First-principles data

compound & space group & method & calculated bandgap [eV] & measured \\
\hline
CuAl$_3$As$_2$Se$_2$ & P-4m2 & HSE06 & 2.03 & - \\
Ca$_2$Cd$_3$Sn$_6$ & Cmcm & HSE06 & 0.00 & - \\
In4AsP3 & Amm2 & HSE06 & 1.11 & - \\
K$_3$OCl & Pnma & HSE06 & 2.37 & - \\
AgMg$_2$InTe$_4$ & I-42m & G0W0 with spin-orbit coupling & 2.20 & - \\
Hf$_3$SnO$_8$ & P1 & evGW0 & 6.04 & - \\
NaFeTi3O8 & Cm & HSE06 & 3.94 & - \\
Na$_2$S & P6$_3$/mmc & HSE06 & 2.75 & - \\
Cu(C$_4$H$_4$N$_2$)(NO$_3$)$_2$·2H$_2$O & C2/c & r2SCAN+rVV10 & 1.50 & - \\
SrPb3S4 & Pm-3m & HSE06 & 0.90 & - \\
MgZn$_3$Se$_4$ & I-42m & HSEsol & 2.62 & - \\
Ba10Gd4YCu15O35 & Pmmm & HSE06 & 0.00 & - \\
Sb2O3 & Pccn & HSE06 & 3.19 & optical gap 3.3 eV (orthorhombic) \\
BaP$_3$ & C2/m & HSE06 & 1.20 & - \\
Ba$_6$ZrO$_8$ & Fm-3m & HSE06 & 4.00 & - \\
W4MoO12 & C2/m & HSE06 & 0.00 & - \\
PbO & P4/nmm & r2SCANh & 2.40 & band gap 1.9 eV (tetragonal alpha-PbO, optical measurement) \\
Cu5O2(AsO4)2 & P-1 & HSEsol & 3.08 & - \\
Al2CTe & I-42d & HSE06 & 1.38 & - \\
Al2SnO5 & Pnnm & HSE06 & 4.37 & - \\
Cr$_3$P & I-4 & r²SCAN & 0.00 & - \\
FeAlSi & Fddd & r²SCAN & 0.00 & - \\
ScInO$_3$ & R-3 & HSE06 & 4.88 & - \\
K$_3$B$_6$O$_{10}$Br & R3m & HSE06 & 6.70 & - \\